DFT results

(001) monoclinic GeTe2 surface (C2/c), 14.4 Å thick layer by PBEsol → conduction band minimum below the vacuum level 5.0 eV
trigonal Ni6MnTiSc4 (P-3m1) by LDA → net magnetic moment μ 0.2 Bohr magnetons per atom
monoclinic Sc5SbSe4 (C2/m), Te_Se (site 1 of 2), 1 out of 12 by PBEsol → substitution energy E_sub 1.0 eV
monoclinic Si3Ge2C3 (C2) by GFN1-xTB (tight binding) → theoretical band gap E_g 0.7 eV
tetragonal Al2Ru (I4/mmm) by HSE06 → theoretical largest gap near E_F 0.479 eV, theoretical energy gap between occupied and unoccupied states 0.479 eV [expt.: Al2Ru (Fddd): band gap 0.3 eV (polycrystal, 95% dense, Arrhenius fit of resistivity above 500 K)]
Sr6Zn5Al (Cmmm), (100) surface, 8.1 Å film by r²SCAN → average nearest-neighbour interatomic distance 3.281 Å, separation of the film's two opposite outermost atomic planes 5.553 Å, shortest interatomic distance 3.185 Å
rhombohedral Co4SrO8 (R-3m), V_Co⁰ (site 2 of 2), calculated in a cell of 26 atoms by PBEsol → DOS within ~0.4 eV of E_F 0.696 states/eV per atom, spin polarization near the Fermi level -56.67 %, net spin magnetic moment per cell 7 Bohr magnetons, largest single-site spin moment (m_max) 0.792 Bohr magnetons
orthorhombic Rh5V3 (Amm2), Vac_Rh⁰ (site 2 of 3), in the rhodium-rich limit, using a cell of 32 atoms by PBEsol → energy of formation 2.8 eV
orthorhombic Ga2NiSc (Cmcm) by PBEsol → DOS within ~0.4 eV of E_F 0.419 states/eV per atom, G_VRH 67.83 GPa, Young's modulus (Voigt–Reuss–Hill average) 171.3 GPa, ν_VRH 0.263, isotropic aggregate V_P 5.606 km s⁻¹, v_t (polycrystal) 3.180 km s⁻¹
(010) cubic PdSe2 surface (Pa-3), 9.0 Å thick layer by HSE12 (remark: doubtful: it includes the strain energy of another functional's geometry) → surface energy σ -0.1 J/m^2
orthorhombic PVO4 (Cmcm), Sn_P, 1 out of 6 by r²SCANh (remark: not the ground state) → theoretical largest gap near E_F 0.981 eV, theoretical energy gap between occupied and unoccupied states 0.591 eV, net spin magnetic moment per cell 11 Bohr magnetons, largest single-site spin moment (m_max) 1.883 Bohr magnetons
(10-10) hexagonal Ga2PtMg6 surface (P-62m), 20.1 Å thick layer by LDA (remark: doubtful: it includes the strain energy of another functional's geometry) → surface energy σ 0.9 J/m^2
rhombohedral TaFeMg2O6 (R3), Cl_O (site 1 of 2), 4.17% Cl doping by PBEsol (remark: not the ground state) → net spin magnetic moment per cell 19 Bohr magnetons, largest single-site spin moment (m_max) 3.736 Bohr magnetons
rhombohedral CoTeS2 (R-3m), Co_S⁰, calculated in a cell of 28 atoms by r²SCAN → DOS within ~0.4 eV of E_F 0.387 states/eV per atom
hexagonal Ru12Zr2Si7 (P-6), Na_Zr (18-fold site), 1 out of 4 by r²SCAN+SOC → DOS within ~0.4 eV of E_F 0.804 states/eV per atom
MnZn4Ga8 (Immm) by r²SCAN → average volume per atom 16 Å^3/atom
Y6PdCu5 (Cmmm), (010) surface, 7.3 Å film by r²SCAN → WF 3.2 eV
(110) cubic AgPdSrBa surface (F-43m), 10.8 Å thick layer by PBEsol → surface energy σ 0.5 J/m^2
Ti3Sb (Pm-3n), In substituting for Sb, 1 in 8 by PBEsol → substitution energy E_sub 1.1 eV
TaVSi2As2 (P4mm), neutral As-on-Si antisite, 24-atom cell by PBEsol+DMFT → largest local d moment surviving at long times in the paramagnet 0.130 Bohr magnetons, largest instantaneous d-shell magnetic moment 1.815 Bohr magnetons
powellite (MoCaO4), Pd_Mo, 1 out of 4 by LDA (remark: doubtful: it includes the strain energy of another functional's geometry) → substitution energy E_sub 11.1 eV
Rb4AlInGa4 (Imm2) by HSE06 → theoretical band gap E_g 0.5 eV
(101) tetragonal Ag2ScY3 surface (P4/mmm), 10.2 Å thick layer by LDA → WF 2.9 eV
(010) monoclinic Rb4CsF5 surface (C2/m), 8.0 Å thick layer by r²SCAN → IP 5.6 eV
(10-10) rhombohedral AuPd2Ba surface (R-3m), 5.3 Å thick layer by PET-OMat-S (machine-learned potential) → surface energy σ 0.8 J/m^2
Ca2ZnO3 (Immm), (010) surface, 14.0 Å film by LDA+U → theoretical band gap E_g 2.8 eV
monoclinic As2S3 (C2/m) by rev-vdW-DF2 → theoretical band gap E_g 0.9 eV [expt.: As2S3 (amorphous): optical gap 2.36 eV (298 K, Tauc gap)]
tetragonal RhFeBaP2 (I-4m2) by HSE06 → elastic stiffness constant C33 132.8 GPa, elastic stiffness constant C44 44.70 GPa, ν_VRH 0.240, isotropic aggregate V_P 5.343 km s⁻¹, v_t (polycrystal) 3.126 km s⁻¹, θ_D from the mean sound velocity 389.6 K
(001) monoclinic SnBa2Te3 surface (C2/c), 9.0 Å thick layer by HISS → theoretical band gap E_g 2.4 eV
NiAu2Zn3 (P4/mmm) by HSE06 → DOS within ~0.2 eV of E_F 0.250 states/eV per atom
NaCdVO4 (Cmcm), S substituting for O (2-fold site), 1 in 16 by r²SCAN → substitution energy E_sub 2.4 eV
monoclinic NbTiO4 (Cm), V_Nb⁰ (site 2 of 3), calculated in a cell of 36 atoms by PBEsol → DOS within ~0.4 eV of E_F 0.333 states/eV per atom